Simulation summary

the Hf₂NiSi₂ (010) surface in C2/m, No. 12 (5.8 Å thick film) was studied in r²SCAN, where its surface energy per unit area equals 2.5 J m-2.

Within GGA-PBEsol, the (001) surface of LaTiO3 in C2/m (11.7 Å film) (remark: doubtful: the gap is so narrow that the bands may be crossed or inverted) is found to have a calculated band gap Eg of 0.1 eV. When bulk LaTiO3 (Pnma) is measured, the band gap is 0.2 eV (300 K, optical conductivity).

Neutral Vac_{Pd} (next to 4 As) in Zr₃Pd₃NiAs₄ in Pm, No. 6 (supercell size: 33 atoms, reference: pure elements) was studied in TM (remark: doubtful: it includes the strain energy of another functional's geometry), where its defect formation enthalpy ΔHf equals 1.2 eV.

Ag₂SnSb in P2₁/m, No. 11 was studied in rev-vdW-DF2, where its DOS near EF (about ±0.4 eV) equals 0.374 states/eV per atom.

A two-dimensional crystal of zirconium ditelluride (ZrTe₂) in P6₃mc, No. 186 (1-layer) was studied in r2SCAN+D3(BJ), where its calculated band gap Eg equals 0.0 eV.

Within MACE-MPA-0 (machine-learned potential), neutral Vac_{Pd} (site 1 of 4) in LaPd₉In₂ in P4/mmm, No. 123 (supercell size: 24 atoms, reference: pure elements) is found to have a defect formation enthalpy ΔHf of 1.2 eV.

the ordered Hf₀.₂₅Ti₀.₇₅Si (110) surface in Pmc2₁, No. 26 (8.3 Å thick film) was studied in GGA-PBEsol, where its WF equals 3.8 eV.

the YTi₂Co₂ (100) surface in I4/mmm, No. 139 (8.2 Å thick film) was studied in HISS, where its calculated band gap Eg equals 0.0 eV.

Within r2SCANh, WMo₂S₅Te in P3m1, No. 156 is found to have a calculated widest gap in the density of states around EF of 0.333 eV and a calculated energy separation between the highest filled and lowest empty states of 0.333 eV.

Within HISS, the ordered In₀.₅Ga₀.₂₅Al₀.₂₅Te (100) surface in C2, No. 5 (10.5 Å thick film) (remark: doubtful: the cells may differ in a second way, such as a distortion that only some of them made, so their differences needn't come from the stated change) is found to have a conduction band minimum below the vacuum level of 4.8 eV.

Within GGA-PBEsol, neutral Va_{V} (site 1 of 2) in V₄AuCuC₂ in P6̄m2, No. 187 (supercell size: 32 atoms, reference: pure elements) is found to have a defect formation enthalpy ΔHf of 3.9 eV.

Neutral Vac_{N} (5-fold site) in Hf₄N₅ in I4/m, No. 87 (in the nitrogen-rich limit, using a cell of 36 atoms) was studied in PET-OMat-S (machine-learned potential), where its defect formation enthalpy ΔHf equals 3.9 eV.

monazite lanthanum chromate(V) was studied in vdW-DF2, where its calculated widest gap in the density of states around EF equals 2.183 eV and its calculated energy separation between the highest filled and lowest empty states equals 0.044 eV.

Se_{B} in AlB2-type yttrium diboride in P6/mmm, No. 191 (substituted fraction x = 1/36) was studied in r²SCAN, where its substitutional energy equals 0.0 eV.

Within GGA-PBEsol, Li₄Al₂GaBSe₈ in C2, No. 5 (remark: doubtful: it relaxed to a cell whose proportions differ from the given one's by over 8%) is found to have an E_form of -0.9 eV per atom.

The (001) surface of AcBr2I in Cmcm (9.5 Å film) was studied in GGA-PBEsol, where its conduction band minimum below the vacuum level equals 3.3 eV.